Ti3MoN2 (Imm2) (-1.5% uniaxial strain along [010]) was studied in r2SCAN, where its unit-cell edge length a equals 4.201 Å, its lattice parameter b equals 4.117 Å, its unit-cell edge length c equals 8.586 Å, its volumetric mass density equals 5.984 g cm⁻³, its average nearest-neighbor distance equals 2.030 Å and its shortest N nearest-neighbour distance equals 1.987 Å. Within HSE06@PBE, monoclinic In₅GaP₆ (Pm) (-3% [010] uniaxial strain) is found to have a calculated bandgap energy of 1.4 eV. Within PBE, tetragonal rutile VO₂ is found to have a total DOS at the Fermi energy of 0.495 states/eV per atom, a near-EF spin polarization of 99.97 %, a maximum spin magnetic moment on a single atom of 1.034 μB and a relative energy E_rel (reference: I4/m structure) of -34.55 meV per atom. rock-salt ZrN (Fm-3m) was studied in PBE (remark: without LO-TO splitting), where its highest-frequency Γ mode without LO–TO splitting equals 477 1/cm. orthorhombic YNbCoPd (Amm2) (pressurized to 6 GPa) was studied in r2SCAN, where its volume equals 17 Å^3/atom. Within MACE-MPA-0 (machine-learned potential), monoclinic ordered In₀.₆Ga₀.₂Al₀.₂N (Cm) is found to have an enthalpy of formation of -0.1 eV/atom. Within optB86b-vdW, rhombohedral BaAl₂TiO₆ (R32) (remark: doubtful: it includes the strain energy of another functional's geometry) is found to have an enthalpy of formation of -2.9 eV/atom. orthorhombic CdGeCS (Pmm2) (at the lattice parameters of ZnGeCS) was studied in PBEsol, where its average nearest-neighbor distance equals 2.040 Å and its mean distance d_avg of the 2 nearest atoms from the Cd site equals 2.114 Å. orthorhombic K₂NaGaAs₂ (Ibam) was studied in PBE (remark: without LO-TO splitting), where its highest-frequency Γ mode without LO–TO splitting equals 214 1/cm. Within PBEsol, Ni2In-type MnCoSi (P63/mmc) (on the lattice of MnCoGe) is found to have a calculated bandgap energy of 0.0 eV. Within PBEsol, tetragonal ordered Sn₀.₂₅Ge₀.₇₅ (P4̄m2) (+1% (110) biaxial strain) is found to have an electronic density of states near the Fermi level (within about 0.2 eV) of 0.059 states/eV per atom, an E(ε) − E(0) of 1.492 meV per atom and an avg. in-plane stress (+ = tension) of 0.978 GPa. When Cu (Fm-3m) is measured, the plasma energy is 8.8 eV (Drude fit to optical data). Cu was studied in PBEsol, where its electronic density of states near the Fermi level (within about 0.2 eV) equals 0.297 states/eV per atom, its Fermi-surface average of vF equals 10.96 10⁵ m/s, its ħω_p (directional average) equals 9.106 eV and its product of resistivity and electron mean free path, averaged over directions equals 6.541 10⁻¹⁶ Ω m². hexagonal WSeTe (P6̄m2) (-1% (0001) biaxial strain) was studied in r2SCAN, where its calculated smallest valence-to-conduction band gap at the same k-point equals 0.797 eV. Within PBEsol, rhombohedral MgGeN₂ (R3̄m) (+1% (0001) biaxial strain) is found to have an E(ε) − E(0) of 3.205 meV per atom and an avg. in-plane stress (+ = tension) of 5.281 GPa. monoclinic RbOH (P2₁/m) was studied in PBE+D3(BJ), where its mean distance d_avg of the 11 nearest atoms from the Rb site equals 3.040 Å. orthorhombic LuGaPAs (Pmm2) (+1.6% equibiaxial strain in (010), other strain components zero) was studied in PBE, where its E(ε) − E(0) equals 5.644 meV per atom and its avg. in-plane stress (+ = tension) equals 2.031 GPa. Within PBE, tetragonal HfTi₂N₃ (I4/mmm) (remark: doubtful: it includes the strain energy of another functional's geometry) is found to have an enthalpy of formation of -1.9 eV/atom. Within MACE-MPA-0 (machine-learned potential), Mn2FeCo (P4/mmm) is found to have a volume of 12 Å^3/atom. rhombohedral LuInScAlO₆ (R3) was studied in r2SCAN, where its unit-cell edge length a equals 5.350 Å, its unit-cell edge length c equals 13.96 Å, its volumetric mass density equals 6.590 g cm⁻³ and its average nearest-neighbor distance equals 1.997 Å. Experiment gives unstrained AlP (F-43m) a band gap of 2.45 eV (300 K). B3 AlP (+1.6% (111) biaxial strain) was studied in GW (G0W0 from PBE), where its calculated bandgap energy equals 2.3 eV. Within PBEsol, orthorhombic TiNbRu₄Al₂ (Pmm2) is found to have a volumetric mass density of 8.660 g cm⁻³, an average nearest-neighbor distance of 2.563 Å, a unit-cell edge length a of 3.909 Å, a lattice parameter b of 4.091 Å, a unit-cell edge length c of 7.184 Å and a mean distance d_avg of the 12 nearest atoms from the Ru site of 2.730 Å. PbTa2O6 (Pnma) (+0.8% uniaxial strain along [001]) was studied in PBEsol (remark: doubtful), where its hole eff. mass (directional harmonic avg.) equals 0.925 mₑ. Measurements on GeO2 (P3121) find a refractive index of 1.735 (quartz). Measurements on GeO2 (P42/mnm) find an electronic permittivity of 4.1 (in the basal plane). alpha-quartz GeO2 (P3121) was studied in PBEsol, where its minimum optical phonon frequency ω_min at the Γ point (imaginary modes negative) equals 118.3 1/cm, its orientationally averaged electronic relative permittivity εr,∞ equals 3.176 and its long-wavelength refractive index n∞ averaged over polarisation directions equals 1.782. trigonal Y₂CdSe₄ (P3m1) (pressurized to 0.5 GPa) was studied in PBE, where its volume equals 34 Å^3/atom. In experiments on Sn (Fd-3m), the volume is 34.19 Å³/atom (diffraction). Within LDA, alpha-Sn (Fd3̄m) is found to have a volume of 33 Å^3/atom. orthorhombic NbOS (Cmmm) was studied in SevenNet-0 (machine-learned potential), where its enthalpy of formation equals -1.7 eV/atom. tetragonal CrMoO₆ (P4mm) was studied in PBE, where its volumetric mass density equals 3.362 g cm⁻³, its average nearest-neighbor distance equals 1.713 Å, its unit-cell edge length a equals 5.069 Å and its mean distance d_avg of the 5 nearest atoms from the Cr site equals 1.750 Å. Within PBEsol, monoclinic Co₃Al₄ (C2/m) is found to have a volume of 14 Å^3/atom. Within PBE0@PBE, orthorhombic ordered Mg₀.₈₇₅Zn₀.₁₂₅Se₀.₇₅Te₀.₂₅ (Amm2) is found to have a calculated bandgap energy of 3.3 eV. Within PBE+D3(BJ), monoclinic Cd₅HgS₆ (Cm) is found to have a calculated bandgap energy of 0.8 eV. Experiment gives MoS2 (P63/mmc) an electron mass of 0.85 m_e (approximate, electron-doped surface layer, density of order 1e13 cm-2, ARPES). Within r2SCAN, 3R-MoS₂ (R3m) (+1% (0001) biaxial strain) (remark: doubtful) is found to have an electron effective mass of 0.65 mₑ. Within HSEsol, trigonal CrNiSe₂ (P3̄m1) is found to have a magnetic moment of 0.5 μB per atom.